hexagonal LaC8 in No. 191 by r2SCAN -> density of states within about 0.2 eV of the Fermi level 0.187 states/eV per atom
tetragonal Ti2IrPtCu2Al2 in No. 115, neutral Cu monovacancy (V_Cu) (site 1 of 2), simulation box of 32 atoms by r2SCAN -> mean outward shift of the defect site's first shell of neighbours -0.064 Å, largest shift of a host atom 0.121 Å
ZnHg2Se2Te in P1 by BEEF-vdW (remark: doubtful: it includes the strain energy of another functional's geometry) -> energy of formation -0.22 eV/atom
hexagonal CoSn(10-10) slab in No. 194, 10.0 Å slab by r2SCAN -> surface energy 1.38 J/m2
monoclinic TaIrSi in No. 11 by r2SCAN -> lattice constant a 6.389 Å, lattice constant b 3.793 Å, lattice constant c 10.94 Å
tetragonal Pb2ZnSnTe4 in No. 123 by HSE06 -> computed band gap 0.00 eV
orthorhombic VOCl in No. 59 by rev-vdW-DF2 -> density of states within about 0.2 eV of the Fermi level 0.785 states/eV per atom, spin polarisation near the Fermi level 100 %, largest spin moment on one atom 1.870 μB; vs lab value: ordered moment = 1.3 μB (for V, 2 K, neutron powder diffraction)
hexagonal FeCo3Ni3(10-10) slab in No. 176, 11.3 Å slab by HSE06 -> density of states within about 0.2 eV of the Fermi level 0.158 states/eV per atom, spin polarisation near the Fermi level 7.07 %, largest spin moment on one atom 3.333 μB
monoclinic KH3Cu2P2O8F2 in No. 12, neutral O monovacancy (V_O) (site 1 of 3), simulation box of 36 atoms by HISS (remark: doubtful: the run may have ended in a false, metastable or unconverged electronic or spin state) -> computed widest gap near the Fermi level 2.394 eV, computed gap between filled and empty levels 2.394 eV
orthorhombic V2Pt3Pd(100) slab in No. 65, 7.7 Å slab by HSE06 -> density of states within about 0.2 eV of the Fermi level 0.689 states/eV per atom
orthorhombic BaCu2Se2 in No. 62 by M05 -> computed band gap 2.69 eV; vs lab value: optical gap = 1.8 eV (roughly, at room temperature, by optical transmission and diffuse reflectance, on a polycrystal)
Ag2PdF4 in P21/c, (010) surface, 8.7 Å film by LDA -> electron affinity 5.13 eV
hexagonal La3CSb in No. 194, substitutional Bi impurity at the Sb site (Bi_Sb), 1 out of 6 by r²SCAN+rVV10 -> density of states within about 0.4 eV of the Fermi level 0.784 states/eV per atom
monoclinic Zr3Co8Ni in No. 8 by PBEsol (remark: doubtful: it relaxed to a cell whose proportions differ from the given one's by over 8%) -> density of states within about 0.4 eV of the Fermi level 1.374 states/eV per atom, spin polarisation near the Fermi level -38.18 %, largest spin moment on one atom 1.017 μB
tetragonal Mg2AuSn in No. 123, substitutional Ni impurity at the Au site (Ni_Au), 1 out of 8 by HSE06 (remark: doubtful) -> density of states within about 0.4 eV of the Fermi level 0.282 states/eV per atom
hexagonal Ru2Co(11-20) slab in No. 187, 6.6 Å slab by HSE06 -> computed band gap 0.00 eV